Calculated properties

Calculations on Mg3ZnO4 (P4/mmm) with DFT (r2SCAN) yield a volume of 9.4 Å³ per atom. With MACE-MPA-0 (machine-learned potential), we obtain for hcp Zn a volume of 15.2 Å³ per atom. Experimentally, it has a volume of 15.21 Å³/atom (diffraction). With PW91, we obtain for rock-salt ScAs (at 8 GPa) a volume of 19.1 Å³ per atom. As measured, ScAs (Fm-3m) at ambient pressure has a volume of 20.39 Å³/atom (diffraction). With DFT-PBEsol, we obtain for Ga$_3$P$_2$As (I$\bar{4}$m2) a volume of 20.9 Å³ per atom.